## Ba2CdWO6 (space group I4/m), pressure: 2 GPa
HSE06 hybrid DFT results
theoretical smallest direct gap: 4.889 eV

## Hf4PtCu (space group P4/mmm)
r2SCAN meta-GGA results
cell volume per atom: 19.0 Å³ per atom

## Na3Cd2Cl7 (space group I4/mmm)
SevenNet-0 (machine-learned potential) results
softest optical mode frequency at q = 0 (negative if unstable): -102.8 1/cm

## NiB (space group C2/m)
r²SCAN+rVV10 results
cell volume per atom: 8.6 Å³ per atom
experiment: NiB (Cmcm): volume 8.02 Å³/atom (diffraction)

## VMoIrRh (space group Pmmm)
HSE06 hybrid DFT results
softest optical mode frequency at q = 0 (negative if unstable): 113.7 1/cm

## CaLaPS (space group R3m)
r2SCAN meta-GGA results
cell volume per atom: 26.0 Å³ per atom

## ScTlS2 (space group R-3m)
PET-MAD-S 1.6 (machine-learned potential) results
incompressibility: 45 GPa

## YAl (space group Pm-3m)
PET-OMAD-S (machine-learned potential) results
remark: without LO-TO splitting
highest Γ-point phonon frequency: 238 1/cm

## Al2Ga2As3Sb (space group Amm2)
HSE06 hybrid DFT results
cell volume per atom: 24.4 Å³ per atom

## PtCoNi2Si2 (space group P4mm), on the lattice of PtPdNi2Si2
rev-vdW-DF2+SOC results
net spin moment: 0.04 μB per atom

## Rb2Pt3Te4 (space group Fmmm)
PET-MAD-S 1.6 (machine-learned potential) results
incompressibility: 17 GPa

## Lu4Pd3PtBi4 (space group P-43m)
DFT (PBEsol) results
incompressibility: 95 GPa

## GaAlAs2 (space group P3m1), +1% biaxial strain in the (0001) plane
r2SCAN meta-GGA results
energy difference ΔE with respect to the unstrained lattice: 2.370 meV/atom
mean in-plane stress σ_∥ (positive = tensile): 1.693 GPa

## CdGa2Se3Te (space group P1)
DFT (PBEsol) results
incompressibility: 35 GPa

## Sb4O2S2TeSe (space group Cm)
HSE06+D3(BJ) results
remark: without LO-TO splitting
highest Γ-point phonon frequency: 608 1/cm

## LaSF (space group R-3m)
DFT (PBEsol) results
theoretical VBM–CBM gap: 2.81 eV
experiment: LaSF (tetragonal, PbFCl type, P4/nmm): optical gap 3.0 eV (diffuse reflectance)